Simulation summary

compound; space group; case; experiment; functional; remark; result
hexagonal TaMo2CN2; P-6m2, #187; -; -; DFT (PBEsol); doubtful; "Drude plasma energy (along c) 4.365 eV; resistivity times mean free path, ρλ (along c) 13.19 10⁻¹⁶ Ω m²"
Ti2AlC MAX phase; P63/mmc; at 15 GPa; -; DFT (PBEsol); -; volume 12.5 Å³ per atom
rhombohedral Ta2Re3; R-3m, #166; -; -; PET-OMat-S (machine-learned potential); without LO-TO splitting; highest zone-center phonon 191 cm⁻¹
trigonal AuAg2In; P-3m1, #164; -; -; PET-OMAD-S (machine-learned potential); -; "elastic constant C44 43.77 GPa; Poisson's ratio (Hill average) 0.366; longitudinal speed of sound in a polycrystal 3.453 km/s; transverse speed of sound in a polycrystal 1.586 km/s; elastic Debye temperature 202.5 K"
cubic ScRh3; Pm-3m, #221; -; -; DFT (PBEsol); -; computed band gap 0.00 eV
cubic LiI; Fm-3m, #225; (001) biaxial strain, ε = -1.5%; -; DFT (PBEsol); -; lowest optical phonon at the zone centre (negative if imaginary) 137.5 cm⁻¹
trigonal GaBP2; P3m1, #156; (0001) plane strained biaxially by +3%, remaining dimensions unchanged; -; MACE-MPA-0+D3(BJ) (machine-learned potential); -; "energy relative to the unstrained cell 16.18 meV/atom; mean in-plane stress, positive in tension 5.359 GPa"
alpha-Li2O; -; under 9 GPa pressure; Li2O (Fm-3m) at ambient pressure: volume = 8.22 Å³/atom (diffraction); DFT (PBEsol); -; volume 7.3 Å³ per atom
zinc-blende CdTe; F-43m; +0.75% biaxial strain in the (111) plane; unstrained CdTe (F-43m): volume = 34.01 Å³/atom (diffraction); r2SCAN+D3(BJ); -; volume 35.0 Å³ per atom
cubic BaSnO3; Pm-3m; -; BaSnO3 (cubic perovskite, Pm-3m): electron mass = 0.36 m_e (film, 7.6e+20 carriers per cm³, heavily n-type doped, nonparabolic band); r2SCAN+D3(BJ); -; electron effective mass 0.20 electron masses
zinc-blende ZnS; F-43m; -3% biaxial strain in the (001) plane; -; PET-OMat-S (machine-learned potential); -; "energy relative to the unstrained cell 10.96 meV/atom; mean in-plane stress, positive in tension -2.973 GPa"
cubic Li2PtGa; F-43m, #216; -; -; optB88-vdW; -; "density of states within about 0.2 eV of the Fermi level 0.346 states/eV per atom; mean Fermi velocity 8.473 10⁵ m/s"